{"compound": "CoMoTeO6", "space_group": "P2_12_12, #18", "method": "r2SCAN+U+rVV10", "largest atomic magnetic moment [μB]": 2.61, "volume magnetization μ_0M [T]": 0.00, "E(lowest non-FM order) − E(FM) [meV per magnetic atom]": -12, "expt.": "ordered moment 3.13 μB (for Co, 10 K, powder neutron diffraction)"}
{"compound": "Ti4WN4", "space_group": "I4/m", "method": "r²SCAN", "ΔH_f [eV per atom]": -1.6}
{"compound": "HfSnTe4", "space_group": "Cmc2_1, #36", "method": "perturbation theory (r2SCAN)", "electronic dielectric constant supplied to AMSET": 12.7}
{"compound": "CaMg3(CO3)4", "space_group": "R32", "method": "HSE06", "computed band gap [eV]": 7.0}
{"compound": "(20-1) Ag2HgSnTe2Se2 surface", "space_group": "C2, #5", "method": "r2SCAN+rVV10", "remark": "perhaps lowered by a distortion", "γ_surf [J m⁻²]": 0.4}
{"compound": "PbSn3Se4", "space_group": "Pm, #6", "method": "r2SCAN+rVV10", "computed band gap [eV]": 0.9}
{"compound": "RbAg2In9", "space_group": "I41/amd", "method": "isotropic Eliashberg theory in r2SCAN", "isotropic Eliashberg T_c [K]": 4.3}
{"compound": "Pb3V2O8", "space_group": "C2, #5", "method": "HSE06, of the electrons alone, at long wavelengths", "linear birefringence": 0.135, "refractive index": 2.103}
{"compound": "AuGeTe", "space_group": "Pmn2_1, #31", "method": "optB86b-vdW", "magnetic moment [μB/atom]": 0.0}
{"compound": "(101) Ba2Ag2Sn surface", "space_group": "C2/c, #15", "method": "r2SCAN+rVV10", "γ_surf [J m⁻²]": 0.7}
{"compound": "Sc7In3N2", "space_group": "Cmmm", "method": "r²SCAN", "remark": "without scattering by electrons; metallic, and in good metals electrons carry most of the heat; the lattice part leaves out scattering by electrons, so may be too high", "aa component of the lattice thermal conductivity tensor at 300 K (BTE with r2SCAN force constants) [W/m-K]": 8.50, "κ_lat,b (300 K, BTE, r2SCAN) [W/m-K]": 4.28, "lattice thermal conductivity along the c axis at 300 K (BTE, r2SCAN) [W/m-K]": 8.60, "Tr(κ_L)/3 of the isotopically pure material at 300 K (BTE, r2SCAN functional) [W/m-K]": 7.14, "κ_L along the highest-κ direction at 300 K (r2SCAN, BTE) [W/m-K]": 8.60}
{"compound": "RbLaS2", "space_group": "R-3m, #166", "method": "r²SCAN", "computed minimum direct energy gap [eV]": 3.22}
{"compound": "Mg2CrO4", "space_group": "Fd-3m, #227", "method": "r2SCAN+U", "compression modulus [GPa]": 172}
{"compound": "AcAs", "space_group": "Fm-3m", "method": "HSE06", "magnetic moment [μB/atom]": 0.0}
{"compound": "Mo2InN", "space_group": "P6_3/mmc, #194", "method": "r²SCAN", "volumetric mass density [g/cm^3]": 8.80, "formation energy ΔE_cp relative to the most competing phases [meV/atom]": 235, "crystal binding energy relative to isolated atoms [eV per atom]": 4.67, "density of states at the Fermi level [per eV per atom]": 0.58}
{"compound": "Ca2VCl6", "space_group": "C2/m", "method": "r2SCAN+U+rVV10", "remark": "the magnetic order is undecided", "magnetic moment [μB/atom]": 0.3}